* HfTaC<sub>2</sub> (R-3m): r2SCAN meta-GGA K<sub>0</sub> 294 GPa
* ZrRh2Cd (Fm-3m): r2SCAN meta-GGA shear elastic modulus 62 GPa, modulus of elasticity in tension 167 GPa
* CuIn<sub>2</sub>AsS<sub>2</sub> (I-4m2): HSE06 hybrid DFT calculated band gap 0.7 eV
* RhGa<sub>5</sub> (I4/mcm): r2SCAN meta-GGA formation energy per atom -0.3 eV per atom
* Nb36MnSi23 (Pmm2): GGA-PBEsol shear elastic modulus 121 GPa, modulus of elasticity in tension 303 GPa
* monoclinic silver orthovanadate: r2SCAN meta-GGA density 6.30 g/cc, formation energy ΔE<sub>cp</sub> relative to the most competing phases -49 meV per atom, cohesive energy (E<sub>coh</sub>) 4.34 eV per atom
* V<sub>3</sub>Mo<sub>13</sub> (Amm2): r2SCAN meta-GGA density 9.57 g/cc, formation energy ΔE<sub>cp</sub> relative to the most competing phases 4 meV per atom, cohesive energy (E<sub>coh</sub>) 5.52 eV per atom, total density of states (TDOS) at E<sub>F</sub> 0.52 per eV per atom
* PtRu2U (P4/mmm): r2SCAN meta-GGA density 16.41 g/cc, formation energy ΔE<sub>cp</sub> relative to the most competing phases -33 meV per atom, cohesive energy (E<sub>coh</sub>) 6.49 eV per atom, total density of states (TDOS) at E<sub>F</sub> 0.65 per eV per atom
* HfNbSn (Cmce): r2SCAN meta-GGA shear elastic modulus 45 GPa, modulus of elasticity in tension 122 GPa
* Ca<sub>7</sub>Zn<sub>24</sub>PtO<sub>32</sub> (P1): B3LYP formation energy per atom -1.9 eV per atom
* Al2HfO5 (Cmcm): r2SCAN meta-GGA calculated band gap 5.8 eV
* LaMoO<sub>5</sub> (P2<sub>1</sub>/c): HSE06 hybrid DFT calculated band gap 3.7 eV
* MnGaAl<sub>2</sub> (P4<sub>2</sub>/mnm): r2SCAN meta-GGA average volume per atom 16 Å³ per atom
* SnTe<sub>5</sub> (P2/m): r2SCAN+rVV10 average volume per atom 32 Å³ per atom
* RbTaWO6 (Imma): r2SCAN meta-GGA r2SCAN electronic dielectric constant 4.68
* MgIr<sub>3</sub> (Imm2): r2SCAN meta-GGA K<sub>0</sub> 270 GPa
* alpha-NaFeO2-type SrHfN<sub>2</sub> (R-3m): r2SCAN meta-GGA vertical energy gap from the conduction band edge to the next band up 4.79 eV, smallest energy separation to the next band among states near the valence band maximum 0.00 eV, smallest principal effective mass of holes 0.42 m₀, maximum eigenvalue of the hole effective-mass tensor 1.10 m₀, abs(E<sub>v</sub>↑ − E<sub>v</sub>↓) 0.00 eV, energy separation to the next band at the valence band maximum 0.00 eV
* Er<sub>2</sub>FeGa<sub>8</sub> (P4/mmm), N at an interstitial site: r2SCAN meta-GGA (remark: 4f moments left out) binding energy of an extra nitrogen atom to the host lattice -0.46 eV, partial atomic volume of a single added N atom 10.4 Å^3, change in the cell's net magnetic moment due to a single nitrogen interstitial 0.00 Bohr magnetons
* Mg<sub>3</sub>Cd<sub>2</sub>Se<sub>5</sub> (I-4m2): HSE06 hybrid DFT calculated band gap 2.5 eV
* sarcopside-type nickel phosphate (P2<sub>1</sub>/c): r2SCAN+U+rVV10 average volume per atom 11 Å³ per atom [observed: volume 10.65 Å³/atom (diffraction)]
* Hf<sub>6</sub>In<sub>2</sub>N (Fm-3m): r2SCAN meta-GGA surface energy weighted by Wulff facet area fractions 1.68 J/m2, percentage of total facet area from the dominant form in the equilibrium morphology 62 %, flatness of the crystal's equilibrium form 1, elongation of the Wulff shape 1, ECS sphericity 0.93, energy of formation of a 5 nm nanocrystal -0.282 eV per atom
* Sr6In2O (Fm-3m), (210) surface: r2SCAN meta-GGA surface energy 0.6 J/m2
* Zr<sub>2</sub>TaC<sub>2</sub> (C2/c): r2SCAN meta-GGA formation energy per atom -0.8 eV per atom
* Na<sub>3</sub>SbTe<sub>3</sub> (P2<sub>1</sub>3), neutral Te vacancy: r2SCANh vacancy-induced change in total magnetic moment 0.00 Bohr magnetons